HSE06 predicts that tetragonal PtLa2BaO5 (P4/mbm) has a calculated minimum direct band gap of 3.96 eV.
PBE0 gives rhombohedral K2MgC2O6 (R-3m) a calculated minimum direct band gap of 7.02 eV, a ρ of 2.74 g/cc and an energy above the convex hull of competing phases of -5 meV/atom. Experiment gives it a density of 2.671 g/cm³ (single crystal).
HSE06 predicts that Na2PtH6 (P-31m) has a calculated minimum direct band gap of 4.62 eV.
HSE06 predicts that vacancy-ordered double perovskite SnCs2Cl6 has a calculated minimum direct band gap of 3.78 eV. Measurements on SnCs2Cl6 (Fm-3m) find an optical gap of 4.39 eV (powder, UV-vis absorption edge).